{"compound": "Ga4YN5", "space_group": "C2/m", "method": "DFT (PBEsol)", "G_VRH [GPa]": 101.2, "aggregate Young's modulus Y (VRH) [GPa]": 257.4, "Poisson's ratio (Voigt–Reuss–Hill average)": 0.272, "aggregate compressional wave velocity VP [km/s]": 6.827, "polycrystalline transverse sound velocity [km/s]": 3.819}
{"compound": "LaBa2SbO6", "space_group": "R-3", "method": "vdW-DF-C09", "cell volume per atom [A^3/atom]": 16.2}
{"compound": "FeB2", "space_group": "Pnma", "system": "+2% biaxial strain in the (010) plane", "method": "PET-OMat-S+D3(BJ) (machine-learned potential)", "cell volume per atom [A^3/atom]": 7.3, "observed": "unstrained FeB2 (P6/mmm): volume 8.12 Å³/atom (diffraction)"}
{"compound": "Ti3ZnLa2O10", "space_group": "I-4m2", "method": "DFT (PBE)", "cell volume per atom [A^3/atom]": 12.6}
{"compound": "TiMoN2", "space_group": "P4/mmm", "method": "DFT-LDA", "ΔHf [eV atom⁻¹]": -1.36}
{"compound": "GeSi2N4", "space_group": "Cc", "system": "-1% (010) biaxial strain", "method": "DFT (PBE)", "cell volume per atom [A^3/atom]": 10.3}
{"compound": "TaWB2", "space_group": "R-3m", "method": "PET-OMAD-S (machine-learned potential)", "bulk elastic modulus [GPa]": 261, "observed": "Ta0.5W0.5B (alloy, Cmcm): bulk modulus 337 GPa (radial X-ray diffraction in a diamond-anvil cell)"}
{"compound": "ZrSnSr2O6", "space_group": "Amm2", "system": "under 4 GPa", "method": "DFT (PBE)", "theoretical minimum direct band gap [eV]": 2.984}